Simulation summary

Pd8AuSn6 [R-3] was studied in DFT (PBEsol), where its formation energy equals -0.4 eV atom⁻¹.
A neutral I vacancy (V_I) (site 2 of 2) in CsAuI4O12 [C2] (36-atom simulation cell, with respect to the elemental phases) was studied in DFT-LDA (remark: doubtful: it includes the strain energy of another functional's geometry), where its formation enthalpy equals 3.7 eV.
Within r2SCAN meta-GGA, Mn substituting for Mg in CaMgGa2 [Fm-3m] (1 in 8) (remark: doubtful: the moment doesn't fit the electron count, so bands are partly filled on this k-mesh) is found to have a cell spin magnetic moment of 4.084 Bohr magnetons and a maximum site-projected spin moment of 4.124 Bohr magnetons.
In experiments on bulk Ca2CuO2Cl2 (I4/mmm), the band gap is 2.0 eV (single crystal, 77 K, scanning tunnelling spectroscopy). The (100) surface of Ca2CuO2Cl2 [I4/mmm] (3.8 Å film) was studied in r2SCAN meta-GGA, where its calculated energy gap equals 0.0 eV.
Within HSE06 hybrid DFT, the (010) surface of La5YIn6 [Immm] (7.7 Å thick film) is found to have a calculated energy gap of 0.0 eV.
Within PBEsol+DMFT, Ti2Pt2S5O3 [Cm] is found to have a highest long-lived on-site d-electron moment in the paramagnetic (PM) phase of 0.047 Bohr magnetons, an instantaneous d-shell moment (maximum over sites) of 1.412 Bohr magnetons and a quasiparticle mass enhancement factor m*/m_b of 1.032.
Within DFT-LDA, substitutional Ti on the Zr site (Ti_Zr) (12-fold site) in Zr3Ni4Si4 [Immm] (1 of 9 replaced) is found to have a DOS within ~0.4 eV of E_F of 0.438 states/eV per atom.
Within DFT (PBEsol), Ca3EuP2Br2 [Pm] is found to have a volume of 26 Å³ per atom.
Within r2SCAN meta-GGA, Ti8Nb2C7N [Pm] (dopant pair: middle) is found to have a DOS within ~0.4 eV of E_F of 0.363 states/eV per atom and an E_int of the pair (< 0 for attraction) of 0.019 eV.
Within HSE06 hybrid DFT, SrPdSb [P63/mmc] is found to have a calculated energy gap of 0.0 eV.
Zr3NbC4 [Cmmm] was studied in r2SCAN meta-GGA, where its length of lattice vector a equals 6.579 Å, its b lattice parameter equals 9.285 Å and its c lattice constant equals 3.287 Å.
Substitutional Cl on the S site (Cl_S) in a sheet of strontium dithionate (7.14% Cl doping) was studied in WC, where its VBM depth below vacuum equals 5.7 eV.
Within HSE12, a neutral Cu vacancy (next to 4 Al, 2 Cu and 2 V) in VCu5Al2 [Pmmm] (32-atom cell) is found to have a DOS within ~0.4 eV of E_F of 0.176 states/eV per atom, a cell spin magnetic moment of 0.000 Bohr magnetons and a maximum site-projected spin moment of 2.494 Bohr magnetons.
The (100) surface of CaZn2GaAl [I-4m2] (8.1 Å thick film) was studied in DFT-LDA (remark: doubtful), where its DOS within ~0.2 eV of E_F equals 0.409 states/eV per atom.
The (010) surface of La6Te3SeS2 [C2/m] (6.4 Å thick film) was studied in r2SCAN meta-GGA, where its γ_surf equals 0.9 J/m².
Within DFT (PBEsol), the (010) surface of RhPd5 [Cmmm] (5.8 Å thick film) is found to have a γ_surf of 1.9 J/m².